Calculated properties

At the r²SCAN level, CsBaIrH6 (F-43m) shows an average volume per atom of 16.3 A^3/atom. According to r²SCAN, CuScAlO4 (Cm, #8) has an average volume per atom of 10.7 A^3/atom. At the r²SCAN level, CaTl4O2 (P-3m1, #164) shows an average volume per atom of 22.9 A^3/atom. According to r²SCAN, Zr3Nb2Si3C (Ama2, #40) has an average volume per atom of 16.1 A^3/atom. According to PBE, TaIr (P4/mmm) has an average volume per atom of 16.1 A^3/atom. Measurements on TaIr (Pmma) find a volume of 15.47 Å³/atom (diffraction). According to r²SCAN+rVV10, BaSb3 (C2/m, #12) has an average volume per atom of 34.8 A^3/atom. According to r²SCAN+rVV10, RbF3 (R-3m, #166) has an average volume per atom of 15.9 A^3/atom. At the r²SCAN level, RhPS (Pmn21, #31) shows an average volume per atom of 15.6 A^3/atom. At the r²SCAN level, NaCaYF6 (P3, #143) shows an average volume per atom of 12.1 A^3/atom. At the r²SCAN+rVV10 level, Bi2Br3Cl3 (R32, #155) shows an average volume per atom of 31.1 A^3/atom. At the r²SCAN level, KRhO2 (R-3m) shows an average volume per atom of 12.6 A^3/atom. According to r²SCAN, AcGaSiH (P3m1, #156) has an average volume per atom of 19.0 A^3/atom. At the HSE06+D3 level, AuAlCl4 (P-42c, #112) shows an average volume per atom of 26.5 A^3/atom. At the rev-vdW-DF2 level, NbO2(OCN) (Cm) shows an average volume per atom of 15.4 A^3/atom. At the PBEsol level, LiCaPd (Pnma, #62) shows an average volume per atom of 20.3 A^3/atom. According to r²SCAN, IrAsTe (Pmn21, #31) has an average volume per atom of 20.7 A^3/atom. According to r²SCAN, BaZn2GeSi (I4mm) has an average volume per atom of 21.0 A^3/atom. According to r²SCAN, SrPtAl (P4/nmm, #129) has an average volume per atom of 23.5 A^3/atom. According to r²SCAN+rVV10, Sc3Ni2As3 (Imm2, #44) has an average volume per atom of 17.3 A^3/atom. According to r²SCAN, MnP-type WP (Pnma, #62) has an average volume per atom of 14.5 A^3/atom. Measurements on it find a volume of 14.39 Å³/atom (diffraction). According to r²SCAN+rVV10, YIO4 (Cmcm) has an average volume per atom of 14.4 A^3/atom. According to HSE06+D3, Na2Cd(CO3)2 (R-3, #148) has an average volume per atom of 11.3 A^3/atom. At the PBE level, Ca3AlN (P63/mmc, #194) shows an average volume per atom of 25.3 A^3/atom. According to optB86b-vdW, Ca2C2AsN3 (C2, #5) has an average volume per atom of 19.6 A^3/atom.